Calculated properties

Within DFT-r2SCAN, Y2SiTe [R-3m] is found to have a phonon mean free path at 50% cumulative lattice thermal conductivity at 300 K (BTE, r2SCAN) of 42.7 nm, a relative weight of four-phonon processes in the scattering of heat-conducting phonons at 300 K (r2SCAN Boltzmann transport) of 13.5 % and a fraction of bulk lattice thermal conductivity retained at a grain size of 50 nm at 300 K (r2SCAN) of 53.2 %.
Er5CuS4 [C2/m] was studied in r²SCAN+rVV10, where its B0 equals 95 GPa.
Experimentally, ZnTe (cubic, F-43m) has a thermal conductivity of 0.18 W/(cm K) (300 K). wurtzite ZnTe [P63mc] was studied in Boltzmann equation in r²SCAN, where its fraction of the phonon thermal conductivity carried by interband tunneling at 300 K (r2SCAN BTE) equals 0.27 %, its max-to-min anisotropy ratio of the phonon thermal conductivity at 300 K from r²SCAN BTE calculations equals 1.03, its minimum over directions of the lattice thermal conductivity κl at 300 K from r2SCAN Boltzmann transport equals 15.68 W m⁻¹ K⁻¹, its ⟨Γ/ω⟩ (phonon BTE, r2SCAN, 300 K) equals 0.96 % and its orientationally averaged κ_lat at 300 K from r2SCAN equals 15.8 W m⁻¹ K⁻¹.
Sr3Sn2O7 [Cmc21] was studied in DFT-HSE06, where its formation energy from the elements equals -2.37 eV/atom.
Zn3Al2SeS5 [Cm] (temperature: 300) was studied in DFT-HSE06, where its component of the lattice thermal conductivity tensor along c at 300 K (DFT-HSE06, BTE) equals 9.08 W m⁻¹ K⁻¹.
Li2Ni3F8 [P4332] (temperature: 300) was studied in Boltzmann equation in r²SCAN (remark: without scattering by spins), where its κl,avg (300 K, phonon BTE, r2SCAN) equals 5.18 W m⁻¹ K⁻¹, its lattice thermal conductivity along the least conductive direction at 300 K (r2SCAN) equals 5.18 W m⁻¹ K⁻¹ and its maximum-to-minimum directional phonon thermal conductivity ratio at 300 K from the r²SCAN functional equals 1.
Within HSE06, on the structure from r²SCAN, of the electrons alone, at long wavelengths, ZrNb3O6 [R-3] is found to have a birefringence Δn calculated with HSE06 of 0.032 and a HSE06 refractive index of 2.411.
Within DFT-r2SCAN, the (0001) surface of V5Si3N [P63/mcm] is found to have a surface energy γ of 2.51 J/m2.
In the lab, WC (P-6m2) shows a formation enthalpy of -38.1 kJ/mol (hexagonal, 298 K, error above 10%). Within DFT-r2SCAN, hexagonal WC is found to have a formation energy from the elements of -0.18 eV/atom.
Ti3Rh2In3 [P-62m] was studied in DFT-r2SCAN, where its atomic volume equals 17.6 Å³ per atom.
In the lab, CaO (Fm-3m) shows a thermal conductivity of 13.9 W/(m K) (ceramic, pore-free) and a thermal conductivity of 27 W/(m K) (300 K). Within r²SCAN+rVV10, lime (CaO) is found to have a BTE-calculated LTC along the a axis at 300 K using r2SCAN of 31.82 W m⁻¹ K⁻¹, a phonon thermal conductivity along b at 300 K from r²SCAN Boltzmann transport calculations of 31.82 W m⁻¹ K⁻¹, a lattice thermal conductivity κL in the c direction at 300 K from the phonon BTE with the r2SCAN functional of 31.82 W m⁻¹ K⁻¹, a phonon mean free path at 50% cumulative lattice thermal conductivity at 300 K (BTE, r2SCAN) of 34.9 nm, a directionally averaged lattice thermal conductivity κl at 300 K for a monoisotopic composition (Peierls–Boltzmann equation, r2SCAN) of 33.37 W m⁻¹ K⁻¹ and a relative weight of four-phonon processes in the scattering of heat-conducting phonons at 300 K (r2SCAN Boltzmann transport) of 9.8 %.
Within a learned potential, quasi-harmonic to first order, on a structure that the potential relaxed and DFT didn't, PtAu7 [Fm-3m] is found to have a thermal expansion coefficient along the c axis at 300 K from a machine-learned potential of 12.0 ppm/°C.